Computed values

Q: What does hybrid DFT (HSE06) give for Rh2CuSn in P4/mmm?
A: The DOS near E_F (about ±0.2 eV) is 0.319 states/eV per atom and the ⟨v_F⟩ is 4.791 10⁵ m/s.

Q: What does DFT (r2SCAN) give for Si2Ge3C in Imm2 (+1% biaxial strain in the (001) plane, other dimensions held)?
A: The DOS near E_F (about ±0.2 eV) is 0.024 states/eV per atom, the energy difference ΔE with respect to the unstrained lattice is 2.644 meV/atom and the ⟨σ_∥⟩ (tension positive) is 2.317 GPa.

Q: What does OFR2 give for BaCuSn in P-6m2?
A: The DOS near E_F (about ±0.2 eV) is 0.811 states/eV per atom and the ⟨v_F⟩ is 3.704 10⁵ m/s.

Q: What does DFT-LDA give for InGa3BAs5 in R3m (on the lattice of InGa3BP5)?
A: The DOS near E_F (about ±0.2 eV) is 0.025 states/eV per atom.

Task: estimate the revTPSS result for InAl2NAs2 in Cm.
Answer: DOS near E_F (about ±0.2 eV) 0.069 states/eV per atom

Task: estimate the r2SCAN+SOC result for Mo2NiB2 in Immm.
Answer: DOS near E_F (about ±0.2 eV) 0.350 states/eV per atom

Task: estimate the mBEEF result for MgCdInBi in Pmmm (-2.4% uniaxial strain along [001]).
Answer: DOS near E_F (about ±0.2 eV) 0.378 states/eV per atom and ⟨v_F⟩ 9.793 10⁵ m/s

Task: estimate the vdW-DF3-opt1 result for TaO in R-3m (at 16 GPa).
Answer: DOS near E_F (about ±0.2 eV) 0.399 states/eV per atom and ⟨v_F⟩ 8.285 10⁵ m/s

Q: What does vdW-DF2 give for YPdAg4 in F-43m?
A: The DOS near E_F (about ±0.2 eV) is 0.706 states/eV per atom.

Task: estimate the hybrid DFT (HSE06) result for Al2In2PAs3 in C2/m (+3.6% biaxial strain in the (001) plane).
Answer: DOS near E_F (about ±0.2 eV) 0.300 states/eV per atom, energy difference ΔE with respect to the unstrained lattice 23.19 meV/atom and ⟨σ_∥⟩ (tension positive) 4.861 GPa

Task: estimate the DFT (r2SCAN) result for W2GeSi in Fm-3m.
Answer: DOS near E_F (about ±0.2 eV) 1.040 states/eV per atom and ⟨v_F⟩ 4.374 10⁵ m/s

Task: estimate the HSE06+D3(BJ) result for NbSnSSe3 in P3m1.
Answer: DOS near E_F (about ±0.2 eV) 0.469 states/eV per atom

Task: estimate the DFT (PBEsol) result for CuHf3N4 in Pm-3m.
Answer: DOS near E_F (about ±0.2 eV) 0.287 states/eV per atom, Voigt–Reuss–Hill shear modulus 154.6 GPa, Young's modulus (Voigt–Reuss–Hill average) 390.8 GPa, stiffness matrix element C11 541.9 GPa, stiffness matrix element C12 142.9 GPa and stiffness matrix element C44 130.2 GPa

Q: What does DFT (r2SCAN) give for LaPt4Zn2 in I4/mmm?
A: The DOS near E_F (about ±0.2 eV) is 0.450 states/eV per atom.

Q: What does DFT-LDA give for TiSn2Se6 in C2/m (on the lattice of HfSn2Se6)?
A: The DOS near E_F (about ±0.2 eV) is 0.296 states/eV per atom.

Task: estimate the rVV10 result for SrTa2Si2C in P4/mmm (on the lattice of SrMo2Si2C).
Answer: DOS near E_F (about ±0.2 eV) 0.446 states/eV per atom

Task: estimate the SOGGA result for TiW in Imma (on the lattice of TiV).
Answer: DOS near E_F (about ±0.2 eV) 1.103 states/eV per atom and ⟨v_F⟩ 4.014 10⁵ m/s

Q: What does DFT (r2SCAN) give for Zr2RuZn in P4/mmm?
A: The DOS near E_F (about ±0.2 eV) is 0.391 states/eV per atom, the direction-averaged ω_p is 3.275 eV, the Drude ħω_p (ab-plane component) is 3.274 eV, the unscreened plasma frequency along c is 3.277 eV, the orientation-averaged ρλ product is 22.76 10⁻¹⁶ Ω m² and the ρλ figure of merit for basal-plane transport is 24.28 10⁻¹⁶ Ω m².

Q: What does DFT (PBEsol) give for AlB2-type CrB2 (+1.5% biaxial strain in the (11-20) plane)?
A: The DOS near E_F (about ±0.2 eV) is 0.856 states/eV per atom, the ⟨v_F⟩ is 2.607 10⁵ m/s, the near-E_F spin polarization is 56.22 %, the maximum local spin moment is 0.735 μB, the energy difference ΔE with respect to the unstrained lattice is 4.860 meV/atom and the ⟨σ_∥⟩ (tension positive) is 6.772 GPa.
Experimentally, unstrained CrB2 (hexagonal C32 (AlB2-type), P6/mmm) has an ordered moment of 0.5 μB (single crystal, for Cr, neutron scattering).

Q: What does r2SCAN+rVV10 give for TaCuRhZn in I-4m2?
A: The DOS near E_F (about ±0.2 eV) is 0.968 states/eV per atom and the ⟨v_F⟩ is 1.741 10⁵ m/s.

Task: estimate the DFT (PBEsol) result for Sn5Ge4Si in Imm2 (+1.5% shear strain between [001] and [100]).
Answer: DOS near E_F (about ±0.2 eV) 0.096 states/eV per atom, energy difference ΔE with respect to the unstrained lattice 0.698 meV/atom and shear stress 0.528 GPa

Task: estimate the DFT-LDA result for PtPbSeTe in Pmn21.
Answer: DOS near E_F (about ±0.2 eV) 0.443 states/eV per atom

Q: What does DFT (r2SCAN) give for Hf6NiGe2 in P-62m (+0.5% uniaxial strain along [0001])?
A: The DOS near E_F (about ±0.2 eV) is 0.826 states/eV per atom, the energy difference ΔE with respect to the unstrained lattice is 0.163 meV/atom and the uniaxial stress (+ tensile, − compressive) is 0.453 GPa.

Q: What does r2SCAN-L give for Ba3SrN4I2 in P1?
A: The DOS near E_F (about ±0.2 eV) is 0.483 states/eV per atom.

Task: estimate the r2SCAN+rVV10 result for Mg3ScS4 in Cmmm.
Answer: DOS near E_F (about ±0.2 eV) 0.323 states/eV per atom

Task: estimate the hybrid DFT (HSE06) result for Zr2TiSi6 in C222.
Answer: DOS near E_F (about ±0.2 eV) 0.333 states/eV per atom

Q: What does r2SCAN+rVV10 give for NiAs-type TiSe?
A: The DOS near E_F (about ±0.2 eV) is 0.595 states/eV per atom and the ⟨v_F⟩ is 2.444 10⁵ m/s.

Q: What does optB88-vdW give for BaZrCu in P4/nmm?
A: The DOS near E_F (about ±0.2 eV) is 1.245 states/eV per atom.

Q: What does hybrid DFT (HSE06) give for Ru3Al in Fm-3m?
A: The DOS near E_F (about ±0.2 eV) is 0.543 states/eV per atom, the near-E_F spin polarization is 82.48 % and the maximum local spin moment is 1.989 μB.

Q: What does DFT (r2SCAN) give for LaAg2Al2 in I4/mmm (at 3 GPa)?
A: The DOS near E_F (about ±0.2 eV) is 0.550 states/eV per atom.

Q: What does DFT (PBEsol) give for L12 ZrRh3 in Pm-3m (+3.6% biaxial strain in the (111) plane)?
A: The DOS near E_F (about ±0.2 eV) is 0.975 states/eV per atom, the ⟨v_F⟩ is 4.024 10⁵ m/s, the energy difference ΔE with respect to the unstrained lattice is 53.74 meV/atom and the ⟨σ_∥⟩ (tension positive) is 14.64 GPa.

Task: estimate the DFT-LDA result for Y2LuCrO in P4/mmm (at 15 GPa).
Answer: DOS near E_F (about ±0.2 eV) 0.890 states/eV per atom, near-E_F spin polarization -1.94 % and maximum local spin moment 2.889 μB